Computed values

1. ordered AlSiAs₀.₂₅P₀.₇₅ (#8): GW (G0W0@r²SCAN) theoretical band gap 1.7 eV
2. Hf₃SnSe₈ (#164): HLE17 theoretical band gap 0.0 eV
3. HfTiHg (#129), at the lattice parameters of HfTiAg: MS2 theoretical band gap 0.0 eV
4. Fr₂CuF₅ (#123): MVS theoretical band gap 0.0 eV
5. cuprite (dicopper oxide), +3% (110) biaxial strain, out-of-plane dimension fixed: PBEsol theoretical band gap 0.4 eV [experimental value: unstrained Cu2O (cuprite, Pn-3m): band gap 2.17 eV]
6. MgZn2SeTe2 (P3m1), +1.2% uniaxial strain along [0001]: SCAN0 theoretical band gap 2.3 eV
7. ordered SnS₀.₂₅Te₀.₇₅ (#166), under uniaxial strain of +2% in the [112̄0] direction: HSE06 theoretical band gap 0.0 eV
8. half-Heusler titanium cobalt antimonide, (001)-plane biaxial strain: +1.5%: GW (G0W0@PBE) theoretical band gap 1.4 eV
9. ordered W₀.₇₅Mo₀.₂₅SO (#6), under uniaxial strain of -2% in the [100] direction: HSE06+D3(BJ) theoretical band gap 1.4 eV
10. manganese metal (#166), (0001)-plane biaxial strain: -1%: PBEsol theoretical band gap 0.0 eV [experimental value: unstrained Mn (P4132): band gap 0 eV (a metal, no gap)]
11. Nb₂S (#129): M06-SX theoretical band gap 0.0 eV
12. YTiSb (P4/nmm): HSE06 theoretical band gap 0.0 eV
13. TiSn₃S₆Se₂ (#12): PBEsol theoretical band gap 0.2 eV
14. Cs₃SeO₄H (#215): SG4 theoretical band gap 1.8 eV
15. ZrVBr₆ (#162), under 4.5 GPa: HISS theoretical band gap 2.8 eV
16. PdSe2Br6 (P-1), at 4 GPa: DD-r²SCANH theoretical band gap 1.8 eV
17. Sc4BiTe4 (C2/m): HSE03 theoretical band gap 0.0 eV
18. CsMg2Cl5 (C2): HSE06 theoretical band gap 6.2 eV
19. ordered ZnS₀.₄Se₀.₂Te₀.₄ (#8): HSE06 theoretical band gap 2.1 eV
20. ordered Zr₀.₅Ti₀.₅AgIn (#115): HISS (remark: doubtful: the gap is so narrow that the bands may be crossed or inverted) theoretical band gap 0.1 eV
21. wurtzite boron monophosphide (#186), ε = -3.6% along [0001], all other strain components zero: HSE06 theoretical band gap 1.8 eV [experimental value: unstrained BP (F-43m): band gap 2.0 eV (298 K)]
22. lanthanum sulfoiodide (#166): r²SCAN+D3(BJ) theoretical band gap 2.9 eV
23. Fe5Ge (Cmmm): LDA theoretical band gap 0.0 eV
24. AgCu₅ (#123), ε = +1.5% along [110], all other strain components zero: HSE06 theoretical band gap 0.0 eV